LaTiO₂S [P4/mmm] by LDA => density of states within about 0.2 eV of the Fermi level 0.397 states/eV per atom
Ca2ZnGe3H2 [Pm], +1.6% biaxial strain in the (100) plane by PBE => volume 18 Å³ per atom
AlAs by GW (G0W0@PBE) => computed band gap 2.1 eV; vs measured: band gap 2.16 eV (298 K)
orthorhombic Li₂NiO₂ by HSEsol => computed smallest direct gap 4.041 eV
Mg2Mn3AlS8 [R-3m], on the lattice of Mg2Mn3AlSe8 by PBEsol => mean distance to the nearest neighbour 2.526 Å, mean distance from the S site to its 4 nearest neighbours 2.544 Å
Cd4SnSeTe4 [R3m] by LDA => formation energy -0.3 eV per atom
A15 Nb₃Pt, +2% biaxial strain in the (001) plane by r2SCAN => density of states within about 0.2 eV of the Fermi level 1.215 states/eV per atom, energy relative to the unstrained cell 17.81 meV/atom, mean in-plane stress, positive in tension 8.322 GPa
3R-MoSSe, +1% uniaxial strain along [11-20] by PBE+D3(BJ) => volume 18 Å³ per atom
Rb2Ca2Cl5Br [Cmmm] by PBEsol => shear modulus (Hill average) 11.93 GPa, Young's modulus (Hill average) 30.91 GPa, Poisson's ratio (Hill average) 0.296, longitudinal speed of sound in a polycrystal 3.895 km/s, transverse speed of sound in a polycrystal 2.097 km/s
BaNd₂MnS₅ [I4/mcm] by PBE => volume 24 Å³ per atom; vs measured: volume 23.64 Å³/atom (diffraction)
ordered Mg₀.₅Zn₀.₅SnO₂ [P4/nmm] by PBE+D3(BJ) => volume 15 Å³ per atom
TiWRuCu [P4mm], on the lattice of TiWAgCu by PBEsol => mean distance to the nearest neighbour 2.637 Å, mean distance from the Ru site to its 14 nearest neighbours 2.857 Å
HfVN2 [Pmmn] by r2SCAN (remark: without LO-TO splitting) => highest zone-center phonon 682 cm⁻¹
Al₄N₃P [P-6m2] by PBE+D3(BJ) (remark: doubtful: the gap is so narrow that the bands may be inverted) => electron effective mass 0.08 electron masses
Ge2SSe, sheet by LDA => ionization energy 4.5 eV
alpha-CsPbI3 [Pm-3m] by PBEsol => volume 49 Å³ per atom; vs measured: CsPbI3 (Pnma): volume 47.46 Å³/atom (295 K, diffraction)
Ca₃TiCAs₂ [P-6m2], at 1 GPa by PBE (remark: not the ground state) => change in volume -1.798 %
BAlSbAs [P1] by PET-MAD-S 1.6 (machine-learned potential) => formation energy 0.1 eV per atom
ScGeSbTe₄ [R3m], -1% biaxial strain in the (0001) plane by rVV10 => volume 31 Å³ per atom
KTiPBr₂ [P-6m2] by PET-MAD-S 1.6 (machine-learned potential) (remark: without LO-TO splitting) => highest zone-center phonon 343 cm⁻¹
Ti₂GeO₂, two-dimensional structure by optB88-vdW => computed band gap 0.2 eV
Pt₅InPb [P4/mmm] by PBE => volume 19 Å³ per atom
InAlO₃ [R3c] by PBE => static dielectric constant 14
Ba2MnGe2O8 [P4bm] by PBE+U => magnetic moment 0.2 μB per atom